lithium iron(III) oxide in I41/amd, no. 141, zinc at the iron position, 1-in-8 replacement by DFT (PBEsol) (remark: doubtful) → c-axis length 8.170 Å
ZrPtSi2 (010) surface in Pmc21, no. 26, thickness t = 20.8 Å by r2SCAN meta-GGA (remark: doubtful: it includes the strain energy of another functional's geometry) → E_surf 2.45 J m⁻²
HgTe in F-43m, (110) surface, 13.8 Å film by HSE06 hybrid DFT → calculated bandgap energy 0.87 eV; vs experimental value: bulk HgTe (F-43m): band gap 0 eV (a semimetal, at an unstated temperature)
AgPt3Au2 (100) surface in C2, no. 5, thickness t = 4.6 Å by rev-vdW-DF2 (remark: doubtful: it includes the strain energy of another functional's geometry) → E_surf 1.40 J m⁻²
Fe3Co2Al in P4/mmm, no. 123 by MACE-MPA-0 (machine-learned potential) → G_VRH 76.70 GPa, aggregate Young's modulus Y (VRH) 199.2 GPa, elastic constant C11 218.1 GPa, elastic constant C12 139.0 GPa, elastic constant C13 144.9 GPa, elastic constant C33 193.8 GPa
wurtzite indium(III) arsenide (11-20) surface in P63mc, no. 186, thickness t = 10.7 Å by PET-OMat-S (machine-learned potential) → E_surf 0.40 J m⁻²; vs experimental value: InAs (F-43m): surface energy 0.43 J/m² (single crystal, (110) face, indentation)
aluminum monoselenide in C2/m, no. 12, nanosheet, layer count 4 by r2SCAN+D3(BJ) → cleaving energy 0.24 J m⁻²
chalcopyrite cadmium germanium arsenide (110) surface in I-42d, no. 122, thickness t = 8.6 Å by r2SCAN meta-GGA → average distance from each atom to its closest neighbor 2.462 Å, vertical distance between the film's topmost and bottommost nuclei 7.338 Å, shortest interatomic distance 2.329 Å
ferroelectric orthorhombic zirconium dioxide (100) surface, thickness t = 7.9 Å by DFT (PBEsol) → ionisation energy 7.34 eV
alpha-quartz SiO2 in P3121, neutral Si vacancy, 27-atom cell by PBE+D3 → calculated widest band gap in the vicinity of the Fermi level 4.122 eV, calculated electronic gap between occupied and empty levels 0.269 eV; vs experimental value: undoped SiO2 (quartz, P3121): band gap 9.0 eV (approximate)
Si4Ge3C in P-43m, no. 215 by DFT (PBE) → DOS near EF (about ±0.4 eV) 0.101 states/eV per atom, ΔH_mix relative to SiC (F-43m) and SiGe (F-43m) 268.6 meV atom⁻¹
TiTaW2 in P-3m1, no. 164 by SevenNet-0 (machine-learned potential) → G_VRH 40.29 GPa, aggregate Young's modulus Y (VRH) 114.1 GPa, elastic constant C11 277.7 GPa, elastic constant C12 203.3 GPa, elastic constant C13 190.4 GPa, elastic constant C33 312.1 GPa
Fe5ZnO8 in F-43m, neutral Fe vacancy (4-fold site), 28-atom cell by DFT (PBEsol) (remark: doubtful) → DOS near EF (about ±0.4 eV) 0.850 states/eV per atom
TiSnS4, (110) film, about 8 Å thick (on the ordered crystal's own axes) by DFT-LDA → conduction band minimum below the vacuum level 5.64 eV
LaScAl2O6 in Imm2, neutral Sc-on-La antisite, 40-atom cell, from the pure elements by PET-OMat-S (machine-learned potential) → formation energy 0.76 eV
silicon carbide (11-20) surface in P63/mmc, no. 194, thickness t = 7.1 Å by DFT (PBEsol) → DOS near EF (about ±0.4 eV) 0.203 states/eV per atom
Li5Al4 (10-10) surface in P-3m1, no. 164, thickness t = 15.4 Å by DFT (PBEsol) → average distance from each atom to its closest neighbor 2.697 Å, vertical distance between the film's topmost and bottommost nuclei 14.26 Å, shortest interatomic distance 2.634 Å
cubic strontium disilicide (001) surface, thickness t = 4.9 Å by r2SCAN meta-GGA → average distance from each atom to its closest neighbor 2.609 Å, vertical distance between the film's topmost and bottommost nuclei 3.501 Å, shortest interatomic distance 2.322 Å
Ti2GaAl in Pmmm, (110) surface, 9.3 Å film by DFT (PBE) → DOS near EF (about ±0.2 eV) 1.135 states/eV per atom
CaCu4Pt in P-6m2 by r2SCAN meta-GGA → cell volume per atom 15.4 Å³ per atom
HfZrGe2O8 in I-4m2, no. 119 by DFT (PBEsol) (remark: doubtful: it includes the strain energy of another functional's geometry) → formation energy per atom -2.66 eV/atom
ordered Hf0.5Zr0.5 (11-20) surface in P-6m2, no. 187, thickness t = 4.8 Å by DFT (PBEsol) → workfunction 3.36 eV
Ca3AsBr3 in Pm-3m, no. 221 by PET-OMat-S (machine-learned potential) → cell volume per atom 30.3 Å³ per atom
Bi2Te2S in R3m by DFT (PBEsol) → reciprocal of the direction-averaged inverse hole effective mass 0.150 m₀